With r2SCAN, we obtain for MgMn2NAs (space group Cmcm) (remark: doubtful: a missing or small moment may come from starting with too little spin, or none) a density of states within about 0.2 eV of the Fermi level of 0.782 states/eV per atom, a shear modulus (Hill average) of 77.65 GPa and a Young's modulus (Hill average) of 202.0 GPa.
Calculations on La2CuAl3 (space group Cm) with HSE06 yield a volume of 22.9 Å³/atom.
With PBEsol, we obtain for rocksalt NbC (uniaxially strained by +2.25% along [111], zero transverse strain) a density of states within about 0.2 eV of the Fermi level of 0.370 states/eV per atom, a mean Fermi velocity of 7.959 10⁵ m/s, an energy relative to the unstrained cell of 9.085 meV/atom and a uniaxial stress, positive in tension of 11.78 GPa.
Calculations on hexagonal SiGe (space group P6$_{3}$mc, No. 186) (+1% (10$\bar{1}$0) biaxial strain, out-of-plane dimension fixed) with LDA yield a computed band gap of 0.39 eV. In the lab, Si0.5Ge0.5 (alloy, amorphous) shows an optical gap of 1.43 eV (film, hydrogenated a-Si,Ge:H, about 50 at.% Ge, magnetron sputtered, Tauc plot).
Calculations on orthorhombic SrPbHf$_{2}$O$_{6}$ (space group Imm2, No. 44) with r2SCAN yield a lowest optical phonon at the zone centre (negative if imaginary) of 34.95 cm⁻¹, a mean electronic relative permittivity of 4.899 and a long-wavelength refractive index (mean over directions) of 2.213.
Calculations on α-BaZrP$_{2}$O$_{8}$ with HSE06 yield a computed band gap of 6.19 eV.
Calculations on AlAsO4 (space group P3121) with PET-OMat-S (machine-learned potential) yield a volume of 14.6 Å³/atom. In experiments on it, the volume is 13.63 Å³/atom (293 K, diffraction).
Calculations on trigonal Hf$_{2}$CoZnGe$_{2}$ (space group P3m1, No. 156) with r2SCAN+rVV10 yield an energy of formation of -0.47 eV/atom.
Calculations on rhombohedral Ge$_{5}$SiN$_{8}$ (space group R$\bar{3}$m, No. 166) with LDA yield a volume of 9.5 Å³/atom.
With MACE-MPA-0 (machine-learned potential), we obtain for BeCd4Se3Te2 (space group Imm2) a bulk modulus of 43 GPa.
Calculations on hexagonal diamond (C) with PBEsol (remark: without LO-TO splitting) yield a top optical phonon of 1310 cm-1. In the lab, C (diamond, Fd-3m) shows a highest zone-centre phonon of 1332 cm⁻¹ (single crystal, Raman).
With HSE06, we obtain for Ni2PdIn (space group P4/mmm) (on the lattice of Ni2AuIn) a net moment of 0.42 μB/atom.